As measured, unstrained ZnSe (F-43m) has a volume of 22.76 Å³/atom (diffraction). At the DFT-PBEsol level, sphalerite ZnSe (-2% uniaxial strain parallel to [111]) shows a volume of 22.1 Å³ per atom.
According to DFT (LDA), LuRu2Sn (Fm-3m, #225) has a volume of 16.4 Å³ per atom.
When unstrained Mg2Si (Fm-3m) is measured, the volume is 21.34 Å³/atom (diffraction). According to PBEsol+D3(BJ), Mg2Si (Fm-3m, #225) (-1.5% biaxial strain parallel to (001)) has a volume of 20.2 Å³ per atom.
According to DFT (LDA), rhombohedral Ba2BiTaO6 has a volume of 15.3 Å³ per atom.
According to DFT-PBE, B2 YCu has a volume of 21.2 Å³ per atom.
Experimentally, KAs4O6Cl (P6/mmm) has a volume of 17.68 Å³/atom (diffraction). At the DFT-r2SCAN level, KAs4O6Cl (P6/mmm) shows a volume of 17.8 Å³ per atom.
In the lab, AlCu (C2/m) shows a volume of 14.03 Å³/atom (diffraction). According to DFT-r2SCAN, AlCu (R-3m, #166) has a volume of 13.3 Å³ per atom.
According to r2SCAN+D3(BJ), 2H-SnS2 (P-3m1) has a volume of 22.9 Å³ per atom.
At the DFT-r2SCAN level, CaPd2P2 (I4/mmm, #139) shows a volume of 16.7 Å³ per atom.
At the DFT (LDA) level, Pt2CuAl (P4/mmm, #123) shows a volume of 13.4 Å³ per atom.
At the r2SCAN+D4 level, B3 AlP (+1.6% uniaxial strain parallel to [001]) shows a volume of 20.4 Å³ per atom.
At the revTPSS level, Nb2Fe2SbAs (P-4m2) shows a volume of 16.2 Å³ per atom.
Measurements on BaS (Fm-3m) find a volume of 32.58 Å³/atom (diffraction). At the DFT-PBE level, rock-salt BaS (Fm-3m) shows a volume of 33.4 Å³ per atom.
At the GFN1-xTB (tight binding) level, Cu3AgI4 (P-43m, #215) shows a volume of 31.1 Å³ per atom.
According to PET-OMAD-S (machine-learned potential), Na8S3O (Pm-3m) has a volume of 20.6 Å³ per atom.
According to PET-OMAD-S (machine-learned potential), BaCd3F8 (Pm-3m) has a volume of 14.5 Å³ per atom.
Experimentally, unstrained CdTe (F-43m) has a volume of 34.01 Å³/atom (diffraction). According to PET-OMAD-S (machine-learned potential), zinc-blende CdTe (-1.2% biaxial strain parallel to (001)) has a volume of 34.0 Å³ per atom.
In the lab, unstrained NiB (Cmcm) shows a volume of 8.02 Å³/atom (diffraction). According to DFT-PBEsol, NiB (Cmcm, #63) (-1.2% biaxial strain parallel to (100)) has a volume of 7.8 Å³ per atom.
When CaZn2Sb2 (P-3m1) is measured, the volume is 25.50 Å³/atom (diffraction). According to DFT-r2SCAN, CaZn2Sb2 (P-3m1, #164) has a volume of 25.5 Å³ per atom.
In experiments on NbIr (P4/mmm), the volume is 15.66 Å³/atom (diffraction). At the DFT (LDA) level, CuAu-type NbIr shows a volume of 15.2 Å³ per atom.
Experiment gives CaC2 (P-1) at ambient pressure a volume of 16.32 Å³/atom (diffraction). At the DFT-PBE level, CaC2 (I4/mmm, #139) (under 15 GPa) shows a volume of 13.4 Å³ per atom.
According to PET-OMAD-S (machine-learned potential), CsK2La3S6 (C2/m, #12) has a volume of 29.4 Å³ per atom.
According to DFT (LDA), B2 CoAl (Pm-3m, #221) (+2.25% biaxial strain parallel to (111)) has a volume of 11.2 Å³ per atom.
Experiment gives ZrPtGe (Pnma) a volume of 16.91 Å³/atom (295 K, diffraction). At the DFT-PBEsol level, ZrPtGe (F-43m, #216) shows a volume of 19.2 Å³ per atom.
According to DFT-r2SCAN, TiMoN (R3m, #160) has a volume of 12.1 Å³ per atom.
Experimentally, VB2 (P6/mmm) at ambient pressure has a volume of 7.93 Å³/atom (295 K, diffraction). At the DFT-PBEsol level, hexagonal VB2 (under 5 GPa) shows a volume of 7.5 Å³ per atom.
When TiH2 (Fm-3m) is measured, the volume is 7.42 Å³/atom (diffraction). According to DFT-PBE, TiH2 (P42/mnm) has a volume of 8.1 Å³ per atom.
When unstrained SrO (Fm-3m) is measured, the volume is 17.18 Å³/atom (diffraction). According to PET-MAD-S 1.6+D3(BJ) (machine-learned potential), B1 SrO (-1% biaxial strain parallel to (111)) has a volume of 16.8 Å³ per atom.
According to PBEsol+D3(BJ), BeCdSSe (P3m1, #156) (-3.6% biaxial strain parallel to (0001)) has a volume of 18.8 Å³ per atom.
Measurements on CeO2 (Fm-3m) find a volume of 13.19 Å³/atom (295 K, diffraction). According to DFT-r2SCAN, ceria (CeO2) (Fm-3m, #225) has a volume of 13.4 Å³ per atom.
At the PET-OMat-S (machine-learned potential) level, B2NAs (P-4m2) (+2% biaxial strain in the (001) plane) shows a volume of 10.1 Å³ per atom.
At the DFT (LDA) level, TaIr2Al (P4/mmm, #123) shows a volume of 14.2 Å³ per atom.